Computed values

We ran r2SCAN+SOC on Ir₂AgZn₄ in Cmmm, No. 65 and found that its volume is 15 A^3/atom.
We ran DFT (r2SCAN) on Cu3SbS4 in P-43m (+2.4% uniaxial strain along [111]) and found that its density of states within about 0.2 eV of the Fermi energy is 0.246 states/eV per atom, its strain energy is 3.211 meV/atom and its uniaxial tensile stress (negative in compression) is 2.248 GPa.
When Ca₂Au in I4/mmm, No. 139 is calculated with DFT (PBEsol) (remark: without LO-TO splitting), the highest-frequency Γ mode without LO–TO splitting is 198 cm⁻¹.
We ran DFT (PBEsol) on Na3AgBr3I in Cm and found that its compression modulus is 16 GPa.
When LaOsSi₃ in I4mm, No. 107 (under biaxial strain of -3% in the (001) plane) is calculated with DFT (PBEsol), the density of states within about 0.2 eV of the Fermi energy is 0.380 states/eV per atom, the strain energy is 23.43 meV/atom and the ⟨σ_∥⟩ (tension positive) is -7.359 GPa.
We ran DFT (PBEsol) on Al₅C₃N in P6₃mc, No. 186 (under biaxial strain of -1% in the (0001) plane) and found that its strain energy is 3.141 meV/atom and its ⟨σ_∥⟩ (tension positive) is -4.535 GPa.
We ran HISS+SOC on ordered Cd₀.₆Hg₀.₄S₀.₈Te₀.₂ in Imm2, No. 44 (under biaxial strain of +3% in the (100) plane, other dimensions fixed) and found that its theoretical E_gap is 0.7 eV.
We ran DFT (PBEsol) on CoGaF₆ in R-3, No. 148 and found that its c33 is 118.2 GPa, its c44 is 57.05 GPa, its maximum spin magnetic moment on a single atom is 3.090 Bohr magnetons, its Poisson's ratio (Voigt–Reuss–Hill average) is 0.089, its polycrystalline longitudinal elastic wave velocity v_l is 4.540 km/s and its transverse sound velocity v_t of the polycrystalline aggregate is 3.050 km/s.
We ran DFT (PBEsol) on SrCaNBr in R-3m (remark: without LO-TO splitting) and found that its highest-frequency Γ mode without LO–TO splitting is 464 cm⁻¹.
We ran PET-OMat-S (machine-learned potential) on ReCu₄In in F-43m, No. 216 and found that its lowest ω_opt(Γ) (< 0 if imaginary) is 73.55 cm⁻¹.
We ran DFT (PBEsol) on cubic Laves phase TiCo₂ (under biaxial strain of +3% in the (110) plane) and found that its volume is 12 A^3/atom. When unstrained TiCo2 (Fd-3m) is measured, the volume is 12.55 Å³/atom (diffraction).
We ran DFT (PBEsol) on AgIn₂AsS₂ in I-4m2, No. 119 and found that its compression modulus is 60 GPa.